monoclinic strontium aluminate
functional: vdW-DF-cx
cell volume per atom: 14 Å3/atom
experimental value: volume = 13.71 Å³/atom (diffraction)

tetragonal HfAg (No. 129)
functional: MS2
cell volume per atom: 19 Å3/atom